With PBE+U, we obtain for CdGd5Pd2 (I4/mcm) a net moment of 4.80 μB per atom.
Calculations on bcc Fe with DFT-PBE yield a net moment of 2.20 μB per atom. As measured, it has a saturation moment per atom of 2.22 μB (magnetization).
With DFT-PBE, we obtain for NbO8TiVW (Cm) a net moment of 0.14 μB per atom.
With PBE+U, we obtain for KLiMn3O6 (C2) (at 8 GPa) a net moment of 0.27 μB per atom.
Calculations on Al2Mn2PbSn (P4mm) with PW91 yield a net moment of 0.55 μB per atom.
With DFT-PBE, we obtain for AuCoCuIn (F-43m) a net moment of 0.16 μB per atom.
With DFT-PBEsol, we obtain for Cs2AuMnCl6 (P-3m1) a net moment of 0.43 μB per atom.
With DFT-PBEsol, we obtain for CoFe6Mn (P4/mmm) (P4/mmm order with 100% unlike pairs) a net moment of 2.07 μB per atom.
With DFT (r2SCAN), we obtain for AlAsMn2Sc (I4mm) (spins ferromagnetic) a net moment of 0.96 μB per atom.
With PBEsol+U, we obtain for FeLi2P2S6 (P312) a net moment of 0.36 μB per atom.
Calculations on F7KNiZr (Cmcm) with DFT (r2SCAN) yield a net moment of 0.20 μB per atom.
Calculations on Cl6Cs2HoK (Fm-3m) with DFT (LDA) yield a net moment of 0.40 μB per atom.
With DFT (r2SCAN), we obtain for Mn5Na4O12 (P-3) a net moment of 0.71 μB per atom.
Calculations on L10 NiPd with DFT-PBE yield a net moment of 0.53 μB per atom.
Calculations on quaternary Heusler CoMnNiSn with rVV10 yield a net moment of 1.25 μB per atom. In experiments on CoMnNiSn (F-43m), the saturation moment per atom is 1.2 μB (5 K, magnetisation isotherm to 50 kOe).
With DFT-PBE, we obtain for Ni3Pd (Cmmm) a net moment of 0.52 μB per atom. In the lab, Ni0.75Pd0.25 (alloy, Fm-3m) shows a saturation moment per atom of 0.59 μB.